Comparing methods with experiment: volume

BaLaI4 (C2/c). Calculations give 42.24 Å³/atom with DFT (r2SCAN) and 40.86 Å³/atom with r2SCAN+rVV10. Experiment gives 40.71 Å³/atom (diffraction).

NdMoBO6 (P21/c). Calculations give 12.48 Å³/atom with DFT (r2SCAN) and 12.35 Å³/atom with r2SCAN+D4. In the lab it is 12.36 Å³/atom (292 K, diffraction).

terlinguaite (Hg2OCl). Calculations give 21.91 Å³/atom with DFT (PBE), 21.07 Å³/atom with hybrid DFT (HSE06), 20.26 Å³/atom with r2SCAN+rVV10 and 20.75 Å³/atom with DFT (r2SCAN). In the lab it is 20.11 Å³/atom (diffraction), 20.19 Å³/atom (diffraction) and 20.13 Å³/atom (diffraction).

RuSiON5H12F7 (Pc). Calculations give 8.72 Å³/atom with r2SCAN+rVV10. In the lab it is 8.91 Å³/atom (100 K, diffraction).

cubic double perovskite Rb2NaBiF6. Calculations give 17.95 Å³/atom with HSEsol, 18.12 Å³/atom with DFT (r2SCAN), 17.72 Å³/atom with r2SCAN+rVV10, 18.68 Å³/atom with hybrid DFT (HSE06) and 19.36 Å³/atom with DFT (PBE). In the lab it is 18.24 Å³/atom (diffraction).

Sr2Cu2NiO2S2 (I4/mmm). Calculations give 15.44 Å³/atom with DFT (r2SCAN). Experiment gives 15.51 Å³/atom (diffraction).

Cs3VS4 (Pnma). Calculations give 34.83 Å³/atom with DFT (r2SCAN) and 33.53 Å³/atom with r2SCAN+rVV10. Measurements give 33.38 Å³/atom (153 K, diffraction).

KBF4 (Pnma). Calculations give 16.57 Å³/atom with DFT (r2SCAN). Measurements give 13.90 Å³/atom (diffraction) and 13.97 Å³/atom (diffraction).